formula	space group	system	functional	remark	result	experiment
orthorhombic B1 Nb1 Ni2 O6(1 0 0) slab	Pnma	-	DFT (r2SCAN)	-	surface energy σ 1.2 J m⁻²	-
Li5Cu2Ni3O10	P-1	-	DFT (r2SCAN)	-	maximum magnetic moment on an individual atom 0.95 μB; saturation magnetization 0.00 T	-
monoclinic ZrO2	P21/c	Cu interstitial	DFT (r2SCAN)	may include the filling of a band	E_bind (single Cu interstitial) -4.17 eV	-
monoclinic Au2 La1 Pt1	C2/c	-	r2SCAN+rVV10	-	ΔHf -0.8 eV/atom	-
Ba2Y2O5	C2/m	-	DFT (r2SCAN)	-	ΔHf -3.4 eV/atom	-
orthorhombic Ga2 Mg4 Sr1	Cmmm	-	DFT (r2SCAN)	-	ΔHf -0.3 eV/atom	-
Bi4Te5Se	C2/m	-	r2SCAN+rVV10	-	ρ 7.34 g/cm³; E_compound − E_competing phases 101 meV/atom; cohesive energy 2.72 eV/atom	-
LaSm3Fe4O12	Pm	-	r2SCAN+U	4f moments left out	net magnetization 0.0 μB/atom	-
CsYCdSe3	Cmcm	-	hybrid DFT (HSE06)	-	average volume per atom 32 Å³/atom	volume = 30.91 Å³/atom (153 K, diffraction)
monoclinic O7 Si2 Ti2	C2/m	-	r2SCAN+rVV10	-	ρ 3.63 g/cm³; E_compound − E_competing phases 45 meV/atom; cohesive energy 6.68 eV/atom	-
monoclinic Mg3 N4 Np1	P2/c	-	DFT (r2SCAN)	-	ΔHf -1.2 eV/atom	-
monoclinic Ag1 B16 Pt15	Cm	-	DFT (LDA)	-	shear elastic modulus 72 GPa; Young's modulus 196 GPa	-
rhombohedral Bi15 Ir1 Lu16 O48	R3	-	hybrid DFT (HSE06)	-	computed band gap Eg 3.3 eV	-
monoclinic Au1 Bi1 Mo2 O8	C2/m	-	r2SCAN+rVV10	-	electron density-of-states effective mass 4.56 m_0; density of states effective mass of holes mdh 3.44 m_0; minimum interband spacing to the next-higher band over near-edge electron states 0.00 eV; m*e along the lightest axis 1.58 m_0; heaviest principal electron mass 4.90 m_0; absolute CBM offset between spin channels 0.00 eV	-
Sc2Co3Ge5	Cmc21	(010) surface, no spin	DFT (r2SCAN)	-	surface energy σ 1.1 J m⁻²	-
tetragonal As2 Ba2 O2 Zn3	I4/mmm	-	hybrid DFT (HSE06)	-	net magnetization 0.0 μB/atom	-
monoclinic Co2 Nb4 Te13	C2/m	-	r2SCAN+rVV10	-	bulk modulus K 33 GPa	-
trigonal I3 La4 P2	P-3m1	-	r2SCAN+rVV10	-	shear elastic modulus 17 GPa; Young's modulus 44 GPa	-
monoclinic Cu1 Te2 Y1	P2/m	-	r2SCAN+rVV10	-	vertical energy gap from the conduction band edge to the next band up 0.66 eV; smallest separation ΔE_min to the next band for near-edge hole states 0.00 eV; smallest principal effective mass of holes 0.30 m_0; largest principal effective mass of holes 0.62 m_0; depth of the highest opposite-spin valence state below the valence band maximum 0.00 eV; splitting between the top two valence bands at the VBM 0.02 eV	-
monoclinic Ag4 Cd1 S7 Si2	Cc	-	DFT (r2SCAN)	-	shear elastic modulus 16 GPa; Young's modulus 42 GPa	-
monoclinic Au1 Si31	Cm	-	DFT (r2SCAN)	-	net magnetization 0.0 μB/atom	-
orthorhombic B2 Lu1 Os1	Pnma	-	DFT (r2SCAN)	-	Wulff-averaged surface energy 2.38 J m⁻²; Wulff area fraction of the main facet family 21 %; Wulff shape flatness 1.16; crystal elongation from the Wulff construction 1.02; ECS sphericity 0.96; formation energy at a particle size of 5 nm -0.465 eV/atom	-
tetragonal S3 Sc4 Si1	I4/mmm	-	DFT (r2SCAN)	-	net magnetization 0.0 μB/atom	-
monoclinic Na1 Sb2 Tc3	C2/m	-	DFT (r2SCAN)	-	ρ 7.32 g/cm³; E_compound − E_competing phases -11 meV/atom; cohesive energy 4.34 eV/atom; N(EF) 0.54 per eV per atom	-